{"compound": "BaPdBi2", "space_group": "Cmcm", "method": "TM", "DOS near E_F (about ±0.2 eV) [states/eV per atom]": 0.354}
{"compound": "Na3Mn2BiO6", "space_group": "C2", "system": "under biaxial strain of +0.75% in the (001) plane", "method": "mBJ", "magnetization M [Bohr magnetons per atom]": 0.00}
{"compound": "BeHgPbSe4", "space_group": "Ama2", "method": "MS2", "remark": "doubtful: it includes the strain energy of another functional's geometry", "energy relative to the ordered I-4 structure [meV/atom]": 37.33}
{"compound": "V2GaC", "space_group": "P63/mmc", "system": "ε_[1-100] = -0.5%, uniaxial", "method": "r²SCAN", "cell parameter along the c axis [Å]": 12.81, "density [g/cm³]": 6.489, "mean nearest-neighbor separation [Å]": 2.177, "shortest bond length from Ga to its first coordination sphere [Å]": 2.691, "d_max from Ga to its first coordination shell [Å]": 2.919, "strain averaged over the two transverse directions [%]": 0.111, "experiment": "unstrained V2GaC (MAX phase, P63/mmc): a = 2.93, c = 12.84 Å; unstrained V2GaC (P63/mmc): density 6.39 g/cm³ (theoretical density from lattice parameters)"}
{"compound": "C24H16S2", "space_group": "P21", "method": "HSE06+D3(BJ)", "calculated band gap [eV]": 2.40}
{"compound": "ScPt5In2", "space_group": "I4/mmm", "system": "under biaxial strain of -1.5% in the (001) plane", "method": "r²SCAN", "DOS near E_F (about ±0.2 eV) [states/eV per atom]": 0.293, "energy relative to the unstrained structure [meV/atom]": 5.123, "avg. in-plane stress (+ = tension) [GPa]": -3.322}
{"compound": "LaFeCN", "space_group": "P4/nmm", "system": "at 20 GPa", "method": "OFR2", "calculated band gap [eV]": 0.00}
{"compound": "rorisite (CaFCl)", "space_group": "P4/nmm", "system": "-2.4% biaxial strain in the (001) plane", "method": "HSE", "mean atomic volume [Å^3/atom]": 17.7, "experiment": "unstrained CaFCl (P4/nmm): volume 17.23 Å³/atom (diffraction)"}
{"compound": "Y2CoPdC", "space_group": "P4/mmm", "system": "under biaxial strain of +1% in the (001) plane", "method": "r²SCAN", "ε_⊥ (normal to the (001) plane) [%]": -0.249}
{"compound": "BaGe7P12", "space_group": "R-3", "system": "+2% biaxial strain in the (0001) plane, other dimensions held", "method": "MACE-MPA-0 (machine-learned potential)", "energy relative to the unstrained structure [meV/atom]": 6.123, "avg. in-plane stress (+ = tension) [GPa]": 2.106}
{"compound": "MnCo2", "space_group": "Fd-3m", "method": "PBEsol+DMFT", "maximum dynamically screened moment of a d shell in the paramagnetic state [Bohr magnetons]": 3.712, "maximum instantaneous local moment of a d shell [Bohr magnetons]": 3.840}
{"compound": "CsKNa2Mg4P4", "space_group": "I4mm", "method": "HSE", "calculated band gap [eV]": 1.89}